Calculated properties

* LiGeBiSe3 (No. 156), ordered P3m1 structure with 33% unlike-atom pairs: PET-MAD-S 1.6 (machine-learned potential) volume 23.8 Å³/atom
* ordered Hg0.375Mg0.625S0.875Se0.125 (No. 156), +2% (0001) biaxial strain, out-of-plane dimension fixed: PBE0@PBE calculated smallest direct gap 2.128 eV
* CuGaBr4 (I-4): HSE06 hybrid DFT lattice constant a 6.131 Å, lattice constant c 10.55 Å, density 3.793 g/cm³, mean distance to the nearest neighbour 2.375 Å
* magnesium metagermanate ilmenite, uniaxial ε_[1-100] = -1.5%, ε_⊥ = 0: DD-RSH-CAM calculated smallest direct gap 8.074 eV; vs measured: unstrained MgGeO3 (Pbca): optical gap = 5.68 eV (polycrystal, 295 K, diffuse reflectance)
* Mo3Se2S2Te2 (No. 8), under 3 GPa pressure: rVV10 hole mass (harmonic mean over directions) 0.889 m_e
* ordered Ga0.75Al0.25Se0.75S0.25 (No. 156), +0.75% biaxial strain parallel to (0001): SCAN+rVV10 calculated band gap 1.41 eV
* Zn6NSbBi2 (No. 225): r2SCAN meta-GGA density 7.692 g/cm³, mean distance to the nearest neighbour 2.351 Å, lattice constant a 9.348 Å, mean distance from the Sb site to its 6 nearest neighbours 2.641 Å
* Zn4O3S (No. 121), uniaxially strained by -1.6% along [110]: PET-OMat-S (machine-learned potential) volume 14.0 Å³/atom